Simulation summary

Bi2Pt2O7 [Fd-3m] by HSE06 with spin-orbit coupling -> theoretical band gap Eg 1.83 eV
TaScN2 [P6_3/mmc, no. 194] by DFT-r2SCAN -> theoretical band gap Eg 0.00 eV
zinc-blende indium arsenide by DFT-r2SCAN -> theoretical band gap Eg 0.08 eV [observed: band gap = 0.36 eV]
Al2YErO6 [Pmc2_1, no. 26] by DFT-HSE06 (remark: 4f levels left out) -> theoretical band gap Eg 7.52 eV